With PBEsol with the coupling to phonons, we obtain for Ca2Ge2Bi (space group P4/mbm) a Sommerfeld coefficient γ of 3.80 mJ/(mol K²). Calculations on NiPt₂Zn₃Sn₃ (space group I4̄m2, tetragonal) with r²SCAN, for the best-conducting or the mean polarisation (remark: above a zero of ε1 at 2.67 eV that is too damped to count) yield an energy of the lowest plasmon for the best-conducting or the mean polarisation of 14.77 eV. In the lab, LiInSi2O6 (C2/c) shows a volume of 11.19 Å³/atom (diffraction). With r²SCAN+rVV10, we obtain for LiInSi₂O₆ (space group C2/c, monoclinic) a volume of 11.2 Å³/atom. With DFT (r2SCAN), we obtain for TaW2MoB4 (space group Pmm2) a root-mean-square Fermi velocity of 6.78 10⁵ m/s. Calculations on LiCa3NbN4 (space group Pnna) with the Wannier-Mott model (on r²SCAN's masses and permittivity) yield a binding energy of the exciton by the Wannier-Mott model of 0.312 eV and a radius of the exciton by the Wannier-Mott model of 4.2 Å. Calculations on Na₂Ni₃S₄ (space group P1, triclinic) with hybrid DFT (HSE06) yield a calculated band gap of 1.54 eV. With DD-r²SCANH with spin-orbit coupling, we obtain for ZnGa₂TiN₄ (space group P2₁, monoclinic) an excess of the least direct gap over the band gap by DD-r2SCANH of 0.04 eV. With DFT (r2SCAN), we obtain for MoIrSi (space group Pnma, orthorhombic) a formation energy of -0.57 eV/atom. Calculations on Cd2SiF6 (space group R3m) with G0W0 with spin-orbit coupling yield a calculated band gap of 4.48 eV. With Boltzmann equation in PET-MAD, on a structure that the potential relaxed and DFT didn't, we obtain for BiGaO4 (space group Cmmm) (temperature: 300) a mean lattice thermal conductivity at 300 K by the Boltzmann equation in a learned potential of 17.93 W/(m K), a lattice thermal conductivity in its best direction at 300 K by the Boltzmann equation in a learned potential of 23.02 W/(m K), a lattice thermal conductivity in its worst direction at 300 K by the Boltzmann equation in a learned potential of 13.04 W/(m K), a ratio of the best direction's lattice thermal conductivity to the worst's at 300 K by the Boltzmann equation in a learned potential of 1.77, a mean lattice thermal conductivity with one isotope of each element at 300 K by the Boltzmann equation in a learned potential of 17.99 W/(m K) and a mean width of the phonons, as a share of their frequency, at 300 K by the Boltzmann equation in a learned potential of 1.6 %. Calculations on ZrGeTe₄ (space group Cmc2₁, orthorhombic) with r²SCAN+D4 yield a density of 6.14 g/cm³ and an energy above competing phases of -34 meV/atom. Calculations on Hg₂SeBr₂ (space group I4̄m2, tetragonal) with derived from a calculation of effective masses (r²SCAN on HSE06+D3's structure, without spin-orbit coupling) yield a mean electron mass within the layers in r2SCAN of 0.13 mₑ.